{"compound": "BaTiTeO6", "space_group": "P312", "method": "r²SCAN", "magnetic moment per atom [μB/atom]": 0.00}
{"compound": "Li3GeVO5", "space_group": "C2/m", "method": "r2SCAN+U+rVV10", "largest local moment [μB]": 1.47, "μ0M [T]": 0.00, "ferromagnetic stabilization energy relative to the lowest competing magnetic order [meV per magnetic atom]": -54}
{"compound": "CuCaSeF", "space_group": "No. 129", "method": "r²SCAN", "ρ [g/cm^3]": 5.13, "energy relative to the most stable decomposition products [meV atom⁻¹]": 11, "cohesion energy [eV atom⁻¹]": 4.57}
{"compound": "Al11Ni11Ti10Li7", "space_group": "No. 25", "method": "r²SCAN", "remark": "the magnetic order is undecided", "largest local moment [μB]": 0.27, "μ0M [T]": 0.01, "magnitude of the spin polarisation of the Fermi-level density of states [%]": 37, "ferromagnetic stabilization energy relative to the lowest competing magnetic order [meV per magnetic atom]": 0.0}
{"compound": "KCrCl3", "space_group": "Pnma", "method": "GGA-PBE", "volume per atom [A^3/atom]": 24.4}
{"compound": "Te6ICl2", "space_group": "No. 8", "method": "r2SCAN+rVV10", "E_f [eV atom⁻¹]": -0.23}
{"compound": "PrAsS", "space_group": "No. 62", "system": "ISPIN = 1", "method": "GGA-PBE", "volume per atom [A^3/atom]": 23.4}
{"compound": "FeSr2SbO6", "space_group": "No. 65", "method": "r2SCAN+U", "volume per atom [A^3/atom]": 12.6}
{"compound": "Cr(OH)Cl2·H2O", "space_group": "No. 8", "method": "r2SCAN+U+rVV10", "volume per atom [A^3/atom]": 12.9}
{"compound": "VCuN2", "space_group": "No. 122", "method": "r2SCAN+rVV10", "ρ [g/cm^3]": 5.49, "energy relative to the most stable decomposition products [meV atom⁻¹]": 140, "cohesion energy [eV atom⁻¹]": 5.25}
{"compound": "V2LiF7", "space_group": "No. 15", "method": "r2SCAN+U", "volume per atom [A^3/atom]": 11.2}
{"compound": "MnO2", "space_group": "No. 141", "observed": "MnO2 (P42/mnm): ordered moment 2.34 μB (for Mn)", "method": "r²SCAN", "largest local moment [μB]": 2.41, "μ0M [T]": 0.00, "ferromagnetic stabilization energy relative to the lowest competing magnetic order [meV per magnetic atom]": -54}
{"compound": "ReCl4", "space_group": "P2/m", "method": "r2SCAN+rVV10", "E_f [eV atom⁻¹]": -0.84}
{"compound": "SnCuPu", "space_group": "No. 62", "method": "r²SCAN", "K0 [GPa]": 72}
{"compound": "ordered Sr0.5Ca0.5S", "space_group": "No. 166", "method": "r2SCAN+rVV10", "E_f [eV atom⁻¹]": -2.48}
{"compound": "Pd2SmGe", "space_group": "No. 62", "method": "r²SCAN", "ρ [g/cm^3]": 9.63, "energy relative to the most stable decomposition products [meV atom⁻¹]": -15, "electronic DOS g(EF) [per eV per atom]": 0.37}
{"compound": "NaNiV2O6", "space_group": "Immm", "method": "r²SCAN", "E_f [eV atom⁻¹]": -2.17}
{"compound": "MnCrAs", "space_group": "No. 129", "observed": "ordered moment 3.14 μB (Cu2Sb type, for Mn, M(II) site, mainly Mn)", "method": "GGA-PBE", "largest local moment [μB]": 2.99, "μ0M [T]": 0.00, "magnitude of the spin polarisation of the Fermi-level density of states [%]": 0.0}
{"compound": "NiAs-type SnCu", "system": "wavelength: 633, thickness: 10", "method": "r2SCAN+rVV10, for the best-conducting or the mean polarisation", "lowest plasmon energy (best-conducting or mean polarization) [eV]": 14.60}
{"compound": "half-Heusler RhTiSb", "method": "HSE", "calculated Eg [eV]": 1.49}
{"compound": "Pt3Mg5Nd", "space_group": "No. 38", "method": "GGA-PBEsol", "ρ [g/cm^3]": 8.02, "electronic DOS g(EF) [per eV per atom]": 0.44}
{"compound": "MnFeF5", "space_group": "C2/m", "method": "r2SCAN+U", "volume per atom [A^3/atom]": 14.7}
{"compound": "IrF6", "space_group": "R-3", "method": "r²SCAN", "calculated direct band gap [eV]": 1.52}
{"compound": "Ca3SbBr6", "space_group": "P-3m1", "method": "r2SCAN+rVV10", "volume per atom [A^3/atom]": 32.6}
{"compound": "PtSnBr6", "space_group": "R-3", "method": "rev-vdW-DF2", "ρ [g/cm^3]": 5.64, "energy relative to the most stable decomposition products [meV atom⁻¹]": 58}
{"compound": "CrF3", "space_group": "No. 136", "observed": "CrF3 (R-3c): formation enthalpy -277 kcal/mol (298 K)", "method": "r2SCAN+U", "E_f [eV atom⁻¹]": -3.01}
{"compound": "MnCs2P2", "space_group": "No. 72", "method": "GGA-PBE", "E_f [eV atom⁻¹]": -0.39}
{"compound": "Co2HfSi", "space_group": "Fm-3m", "system": "transition: Curie", "method": "PBE force theorem, Monte Carlo", "force-theorem Curie point [K]": 421}
{"compound": "chalcopyrite AlAgSe2", "space_group": "No. 122", "observed": "band gap 2.55 eV (chalcopyrite)", "method": "HSE", "calculated Eg [eV]": 2.35}
{"compound": "KMnH3", "space_group": "Pm-3m", "method": "r²SCAN", "largest local moment [μB]": 3.76, "μ0M [T]": 0.00, "ferromagnetic stabilization energy relative to the lowest competing magnetic order [meV per magnetic atom]": -129.4}
{"compound": "CsAgZrTe3", "space_group": "Cmcm", "method": "GGA-PBE", "ρ [g/cm^3]": 5.70, "energy relative to the most stable decomposition products [meV atom⁻¹]": 41, "cohesion energy [eV atom⁻¹]": 3.57, "electronic DOS g(EF) [per eV per atom]": 0.09}
{"compound": "ordered Hf0.5Zr0.5I2", "space_group": "No. 11", "method": "r2SCAN+rVV10", "ρ [g/cm^3]": 6.77, "energy relative to the most stable decomposition products [meV atom⁻¹]": 21, "cohesion energy [eV atom⁻¹]": 4.03}